Computed values

KSrBi in P4/nmm by rSCAN -> V/N 46.6 Å³/atom
dipotassium monoxide (K2O) in P4_2/mnm, tetragonal by GGA-PBEsol -> V/N 25.0 Å³/atom; vs measured: K2O (Fm-3m): volume 22.22 Å³/atom (diffraction)
Ca3Pt3NiPd2Ge6 in F222 by GGA-PBEsol -> V/N 18.1 Å³/atom
RhCu4Zn5 in P4/mmm, tetragonal by r²SCAN -> V/N 12.6 Å³/atom
Mg2SeI2 in P-3m1 by PBEsol+D3(BJ) -> V/N 26.2 Å³/atom
PdAg4Zn5 in P4/mmm, tetragonal by GGA-PBEsol -> V/N 14.9 Å³/atom
Cs2Ga2As2O in C2/m, monoclinic by r²SCAN -> V/N 26.8 Å³/atom
VW3Rh8 in C2/m, monoclinic by PET-MAD-S 1.6 (machine-learned potential) -> V/N 14.2 Å³/atom